{"formula": "ilmenite magnesium metatitanate", "xc": "vdW-DF3-opt2, under hydrostatic pressure", "incompressibility [GPa]": 168, "experiment": "bulk modulus = 161 GPa (single crystal, high-pressure single-crystal X-ray diffraction)"}
{"formula": "zinc phosphorus trisulfide (Zn2P2S6)", "sg": "C2/m", "xc": "DFT (r2SCAN)", "formation energy [eV per atom]": -0.52}